| formula | space group | measured | theory | volume [Å^3/atom] |
|---|---|---|---|---|
| Zr<sub>2</sub>YN<sub>3</sub> | P-3m1, no. 164 | - | r2SCAN | 13 |
| SrPdSn3 | I4mm | volume = 25.77 Å³/atom (diffraction) | r²SCAN+rVV10 | 26 |
| SnMgLi<sub>2</sub>S<sub>4</sub> | I-4, no. 82 | - | r2SCAN | 22 |
| DyFe6GaGe5 | P-6m2 | - | r2SCAN | 14 |
| AlTiAu<sub>2</sub> | Fm-3m, no. 225 | - | OFR2 | 16 |
| VCaO<sub>2</sub> | R-3m, no. 166 | - | r²SCANh | 11 |
| RbSe4 | Pbcm | - | r²SCAN+rVV10 | 31 |
| IrCaF<sub>6</sub> | R-3, no. 148 | - | r²SCAN+rVV10 | 14 |
| L12 Cu3Au | Pm-3m | volume = 13.08 Å³/atom (diffraction) | r2SCAN | 13 |
| antiperovskite Mg<sub>3</sub>PN | - | - | r2SCAN | 14 |
| CuCo<sub>3</sub>LaC | P6/mmm, no. 191 | - | r2SCAN | 13 |
| La2Mo2O7 | Pnnm | volume = 13.05 Å³/atom (diffraction) | r²SCAN+U | 13 |
| AlNaP | P-3m1, no. 164 | - | r2SCAN | 25 |
| LiZnSb | F-43m | - | r2SCAN | 21 |
| Sn<sub>2</sub>Al<sub>2</sub>Ca<sub>2</sub>O<sub>9</sub> | Pbcn, no. 60 | volume = 12.25 Å³/atom (293 K, diffraction) | r²SCAN+rVV10 | 12 |
| ordered BeGeAs<sub>1.5</sub>P<sub>0.5</sub> | C2, no. 5 | - | r2SCAN | 19 |
| Ba4BiInO8 | Cmmm | - | r2SCAN | 17 |
| Hf<sub>3</sub>Sc<sub>4</sub>O<sub>12</sub> | P-1, no. 2 | - | r2SCAN | 12 |
| Ga<sub>2</sub>V<sub>3</sub>N | P4<sub>1</sub>32, no. 213 | - | r2SCAN | 12 |
| WNa<sub>4</sub>O<sub>5</sub> | P-1, no. 2 | - | r2SCAN | 12 |
| alpha-cristobalite silicon dioxide | - | volume = 14.27 Å³/atom (296 K, diffraction) | r²SCAN0 | 14 |
| Y<sub>2</sub>CaO<sub>4</sub> | Fd-3m, no. 227 | - | r2SCAN | 16 |
| ordered Hf<sub>0.5</sub>Zr<sub>0.5</sub>N | R-3m, no. 166 | - | r2SCAN | 12 |
| CrTi<sub>4</sub>C<sub>4</sub> | I4/m, no. 87 | - | r2SCAN | 11 |
| ordered MgTe<sub>0.75</sub>Se<sub>0.25</sub> | Pm-3m, no. 221 | - | r2SCAN | 25 |
| AlMg<sub>2</sub>AgSe<sub>4</sub> | Pmn2<sub>1</sub>, no. 31 | - | r2SCAN | 26 |
| Y<sub>3</sub>Ge<sub>7</sub> | Cmmm, no. 65 | - | r2SCAN | 21 |
| GaIr<sub>4</sub>Mn<sub>2</sub>Ge | R-3m, no. 166 | - | r2SCAN | 14 |
| RhMn<sub>2</sub> | Cmcm, no. 63 | - | r2SCAN | 14 |
| Au<sub>3</sub>Bi<sub>4</sub>O<sub>12</sub> | Im-3, no. 204 | - | r2SCAN | 15 |
| Sc<sub>2</sub>BiO<sub>2</sub> | I4/mmm, no. 139 | - | r2SCAN | 17 |
| Y2AsS | R-3m | - | r2SCAN | 23 |